First-principles data

rhombohedral La2Ge2Se [R-3m], +2.25% [0001]/[11-20] shear strain by r²SCAN -> calculated band gap 0.00 eV
tetragonal In3CuSb2S2 [P-4m2] by HSE12s (remark: doubtful) -> calculated band gap 0.30 eV
trigonal YLi2NaP2 [P-3m1], same cell size and shape as NaLi2YAs2 by TASK -> calculated band gap 1.39 eV
trigonal BiSrAsO6 [P312] by DD-r2SCANH -> calculated band gap 4.32 eV
alpha-bismuth ferrite, +2% biaxial strain in (10-10), no Poisson relaxation by MS-B86bl -> calculated band gap 1.59 eV
trigonal Cr2PbO6 [P-31m] by DFT-LDA -> calculated band gap 0.00 eV
tetragonal InSr2O3H [I4mm] by r²SCAN -> calculated band gap 3.18 eV
tetragonal Al3Rh2Re [P4/mmm] by HSE -> calculated band gap 0.00 eV
rhombohedral LaCaAsTe [R3m] by GGA-PBEsol -> calculated band gap 0.64 eV
orthorhombic Al2In4N3P3 [C222], same cell size and shape as Ga4Al2N3P3 by GGA-PBEsol -> calculated band gap 0.00 eV
trigonal PbSn3Cs4Sb4 [P3m1], -2.4% biaxial strain in (10-10), no Poisson relaxation by r2SCANh -> calculated band gap 0.56 eV
BeZn3Se4 [P-43m] by HISS -> calculated band gap 3.45 eV
CdAl2SeTe3 [P1], +3% uniaxial strain along [010], other dimensions held by HSE -> calculated band gap 2.36 eV
orthorhombic FeLiCl4 [Cmmm] by HSE -> calculated band gap 2.76 eV
trigonal Ag2CaBaAs2 [P-3m1], biaxial ε∥ = +1%, (11-20) plane by revPBE0+SOC -> calculated band gap 0.97 eV
Cd2SSe [R3m] by GGA-PBEsol -> calculated band gap 0.60 eV
hexagonal Ge3P4 [P6_3/m] by rMGGAC (remark: doubtful: so small a gap may close between the k-points) -> calculated band gap 0.08 eV
tetragonal Al2GaP3 [I-4m2], biaxial ε∥ = +2%, (001) plane by HSE -> calculated band gap 2.09 eV
orthorhombic Sn3Si6C [Imm2], biaxial ε∥ = +1%, (001) plane by GGA-PBEsol -> calculated band gap 0.00 eV
chalcopyrite lithium indium selenide by GGA-PBEsol -> calculated band gap 1.60 eV [experimental value: LiInSe2 (Pna21): band gap 2.8 eV (295 K, optical absorption)]
rhombohedral ordered AlP0.5Sb0.5 [R3m] by CAM-B3LYP -> calculated band gap 3.69 eV
tetragonal ordered Hg0.5Zn0.5Se [I-42d] by evGW0@r2SCAN -> calculated band gap 0.93 eV
hexagonal VO3 [P6_322] by HSE -> calculated band gap 0.00 eV
Ba2Cu3AgO4 [C2/m], +2% uniaxial strain along [010], other dimensions held by DD-RSH-CAM+SOC -> calculated band gap 3.63 eV